| Crystal | Symmetry | System | measured | Method | Remark | Calculated band gap [eV] |
|---|---|---|---|---|---|---|
| Sc$_{2}$IrCu | No. 225 | - | - | HISS | - | 0.00 |
| NaCNS | No. 57 | - | - | HSE06@PBE | - | 5.38 |
| GaNF | No. 12 | - | - | sX-LDA | - | 2.72 |
| Ru$_{5}$CoNi$_{2}$ | No. 139 | - | - | SCAN | - | 0.00 |
| Ru2Si | Fm-3m | - | - | r2SCAN-L | - | 0.00 |
| Cd$_{2}$Zn$_{5}$S$_{7}$ | No. 160 | - | - | HSE06 hybrid DFT | - | 2.64 |
| In$_{2}$SbAs | No. 187 | pressure: 4 GPa | InAs0.50Sb0.50 (alloy, zinc blende, F-43m): band gap = 0.11 eV (film, 5 K, magneto-infrared transmission) | DFT (PBEsol) | - | 0.00 |
| beta-InSe | - | pressure: 0.5 GPa | InSe (P63/mmc) at ambient pressure: band gap = 1.34 eV (single crystal, 17 K, optical absorption edge) | DFT-LDA | - | 0.26 |
| Ni$_{3}$In | No. 221 | without spin polarization | Ni3In (P63/mmc): band gap = 0 eV (a metal, no gap) | DFT (PBEsol) | - | 0.00 |
| FrCs2Ag3Sb2 | R-3m | - | - | r2SCAN meta-GGA | - | 1.55 |
| HfNi$_{2}$Al$_{5}$ | No. 139 | - | - | HSE12s | - | 0.00 |
| Sc$_{4}$C$_{3}$ | No. 220 | - | - | TPSS | - | 0.42 |
| La$_{2}$YIn$_{3}$S$_{6}$ | No. 12 | (010) plane strained biaxially by +2.25% | - | mBJ | - | 1.88 |
| C$_{8}$H$_{10}$ | No. 14 | pressure: 1 GPa | - | DSH | - | 6.81 |
| Ag$_{2}$Ga$_{2}$SSe$_{3}$ | No. 1 | ordering with P1 symmetry, 58% of pairs unlike | - | r2SCAN meta-GGA | doubtful: the gap is so narrow that the bands may be crossed or inverted | 0.06 |
| CuInSnTeSe$_{3}$ | No. 1 | +1.2% axial strain in the [010] direction | - | HSE06 hybrid DFT | - | 1.26 |
| Na$_{2}$TcFCl$_{5}$ | No. 107 | - | - | r2SCAN meta-GGA | - | 0.00 |
| BiSCl | P3m1 | - | BiSCl (Pnma): band gap = 1.89 eV (experimental value quoted from Springer Materials) | HSE06+D3(BJ) | - | 2.34 |
| SrHfTeO$_{6}$ | No. 149 | at the lattice parameters of SrPtTeO$_{6}$ | - | N12 | - | 3.28 |
| MoZn$_{2}$Cu | No. 139 | - | - | r2SCAN meta-GGA | - | 0.00 |
| Zr$_{4}$Pd$_{5}$In | No. 123 | - | - | HISS | - | 0.00 |
| Ge$_{3}$S$_{4}$Te$_{2}$ | No. 156 | (0001) biaxial strain, ε$_{∥}$ = +1%, ε$_{⊥}$ = 0 | - | HSE06+D3(BJ) | - | 0.00 |
| InGa$_{5}$Te$_{3}$Se$_{3}$ | No. 8 | (001) biaxial strain, ε$_{∥}$ = +1%, ε$_{⊥}$ = 0 | - | M06-SX | - | 1.75 |
| CS2 | P42/mnm | - | - | HSE12 | - | 4.38 |
| SnB$_{2}$VO$_{6}$ | No. 148 | -2.4% axial strain in the [0001] direction | - | HSE06 hybrid DFT | doubtful: the k-points may have missed a band edge, or a crossing of bands | 2.11 |
| HfTiO$_{4}$ | No. 113 | - | HfTiO4 (orthorhombic, Pbcn): optical gap = 3.42 eV (nanostructure, nanocrystalline sputtered film, allowed indirect transition, optical transmission) | HSE06 hybrid DFT | - | 3.94 |
| Ga$_{4}$Si$_{2}$TeSe | No. 82 | pressure: 4 GPa | - | GLLB-SC | - | 1.29 |
| In$_{7}$AlN$_{4}$P$_{4}$ | No. 156 | - | - | HSE06 hybrid DFT | - | 0.00 |
| Ga$_{3}$AlSe$_{2}$S$_{2}$ | No. 156 | - | - | HSE06+D3 | - | 2.17 |
| Be$_{2}$CdSe$_{3}$ | No. 9 | at the lattice parameters of Be$_{2}$ZnSe$_{3}$ | - | WC | - | 2.53 |
| Ca2AuO2Cl | R-3m | +2% biaxial strain in the (0001) plane | - | RS-DDH | doubtful: the k-points may have missed a band edge, or a crossing of bands | 4.90 |
| C$_{2}$N$_{2}$S$_{3}$ | No. 62 | pressure: 2 GPa | - | evGW0@r2SCAN | - | 4.96 |